Calculated properties

In experiments on As2Se3 (P21/c), the volume is 25.93 Å³/atom (diffraction). As2Se3 (space group P-3m1) was studied in HSE06+D3, where its mean atomic volume equals 23 A^3/atom.
Within LAK, half-Heusler TiPtGe (space group F-43m) is found to have a calculated largest eigenvalue gap in the neighborhood of the Fermi level of 1.183 eV and a calculated E_gap (HOMO-LUMO) of 1.183 eV.
Ti substituting for Nb in Nb2MoNi (space group P4/mmm) (1 in 16) was studied in r2SCAN meta-GGA, where its density of states N(E) averaged over approximately E_F ± 0.4 eV equals 0.817 states/eV per atom.
Within DFT (PBEsol), the (010) surface of Zr5C4N (space group Immm) (4.6 Å film) is found to have a surface energy of 1.9 J m-2.
Within r²SCAN+SOC, intermetallic HfZr2 (space group P6/mmm) is found to have a density of states N(E) averaged over approximately E_F ± 0.2 eV of 0.712 states/eV per atom and an average Fermi velocity of 3.665 10⁵ m/s.
ZrRuAl (space group Cmcm) was studied in PET-MAD-S 1.6 (machine-learned potential), where its bulk modulus B_0 equals 145 GPa.
Within HSE06 hybrid DFT, the (001) surface of SrHN (space group Cmcm) (16.3 Å film) is found to have an ionization energy of 3.2 eV.
Within HSE12s, neutral antisite Sc on the Y sublattice (site 2 of 4) in Y4ScSe7 (yttrium scandium selenide) (space group Cm) (36-atom cell) is found to have a density of states N(E) averaged over approximately E_F ± 0.4 eV of 0.153 states/eV per atom.